Calculated properties

Q: What does HSE06@PBE give for a NbYN2S(11-20) slab (space group P-6m2, No. 187) (3.6 Å thick)?
A: The theoretical band gap is 2.54 eV.

Task: estimate the HSE06@PBE result for the (100) surface plane of Li2CaGeO4 (lithium calcium germanate) (space group I-42m, No. 121) (5.1 Å thick).
Answer: theoretical band gap 5.17 eV

Q: What does HSE06@PBE give for Cd4TeS3 (space group P-43m)?
A: The theoretical band gap is 1.55 eV.

In the lab, bulk ZnO (P63mc) shows a band gap of 3.37 eV (300 K).
Q: What does HSE06@PBE give for a B4 zinc(II) oxide(10-10) slab (11.4 Å thick)?
A: The theoretical band gap is 2.57 eV.

Q: What does vdW-DF2 give for a sheet of BiSbSTe2?
A: The theoretical band gap is 0.93 eV.

Q: What does DFT (PBE) give for an AlIn2PAs2(010) slab (space group Cm, No. 8) (4.2 Å thick)?
A: The theoretical band gap is 1.81 eV.

Task: estimate the HSE06@PBE result for CsKAgBiI6 (space group F-43m).
Answer: theoretical band gap 1.30 eV

As measured, bulk PbO (orthorhombic beta, Pbcm) has a band gap of 2.5 eV.
Q: What does PBE+D3(BJ) give for a sheet of β-PbO (space group Pbcm) (1 layer)?
A: The theoretical band gap is 2.70 eV.

Task: estimate the hybrid DFT (HSE06) result for CdGeS2 (space group Pm, No. 6).
Answer: theoretical band gap 0.00 eV

Q: What does PBE+D3 give for a two-dimensional structure of CuAuO4F2 (space group C2, No. 5) (2-layer slab)?
A: The theoretical band gap is 1.02 eV.

Q: What does WC give for a thin film exposing the (0001) face of Zn (zinc) (thickness ~7 Å, Ag replacing the outermost Zn atoms)?
A: The theoretical band gap is 0.00 eV.

When V2O5 (orthorhombic layered (Pmmn)) is measured, the optical gap is 2.38 eV (optical reflectance).
Task: estimate the PBE+D3(BJ) result for beta-vanadium(V) oxide (space group P2_1/m, No. 11).
Answer: theoretical band gap 1.52 eV

Experiment gives SnSSe (alloy, P-3m1) a band gap of 1.59 eV (nanostructure, diffuse reflectance).
Q: What does HSEsol give for Janus SnSSe (space group P3m1, No. 156)?
A: The theoretical band gap is 1.41 eV.

Task: estimate the HSE06@PBE result for an ordered Mg0.5Zn0.5F2(100) slab (space group Cmmm, No. 65) (13.4 Å thick).
Answer: theoretical band gap 6.59 eV

Task: estimate the r2SCAN+D3(BJ) result for PbF4 (lead tetrafluoride) (space group I4/mmm, No. 139).
Answer: theoretical band gap 2.72 eV

Task: estimate the PBE+D3(BJ) result for WMoTeSSe2 (space group Pm).
Answer: theoretical band gap 0.64 eV

Measurements on bulk HfSiO4 (amorphous) find a band gap of 6.0 eV.
Q: What does DFT (PBE) give for the (110) surface plane of HfSiO4 (hafnium orthosilicate) (space group F-43m, No. 216) (8.8 Å thick)?
A: The theoretical band gap is 0.70 eV.

Task: estimate the PBE+D3(BJ) result for ordered Cd0.5Zn0.5S (space group R3m, No. 160).
Answer: theoretical band gap 1.29 eV

In the lab, SiO2 (P3121) shows a band gap of 9.0 eV (quartz, approximate).
Q: What does HSE06+D3(BJ) give for quartz (silicon dioxide) (space group P3_121, No. 152)?
A: The theoretical band gap is 7.67 eV.

When Ga1.5Al0.5O3 (alloy, monoclinic beta, C2/m) is measured, the band gap is 5.15 eV (film, XPS energy loss onset).
Q: What does PBE+D3(BJ) give for ordered Ga1.5Al0.5O3 (space group Cm, No. 8)?
A: The theoretical band gap is 2.80 eV.

Task: estimate the PBEsol+D3(BJ) result for an ordered Mg0.75Zn0.25O(010) slab (space group C2/m, No. 12) (4.5 Å thick).
Answer: theoretical band gap 0.69 eV

Experimentally, bulk MgO (NaCl type, Fm-3m) has a band gap of 8.0 eV.
Task: estimate the HSE06+D3(BJ) result for the (001) surface of MgO (space group Fm-3m) (17.0 Å film).
Answer: theoretical band gap 4.96 eV

Measurements on bulk LiNbO3 (trigonal, R3c) find a band gap of 4.0 eV.
Q: What does HSE06@PBE give for a ferroelectric LN(11-20) slab (space group R3c, No. 161) (5.2 Å thick)?
A: The theoretical band gap is 5.24 eV.

Task: estimate the hybrid DFT (HSE06) result for a thin film exposing the (10-10) face of ZnTe (zinc telluride) (~7 Å thick).
Answer: theoretical band gap 2.67 eV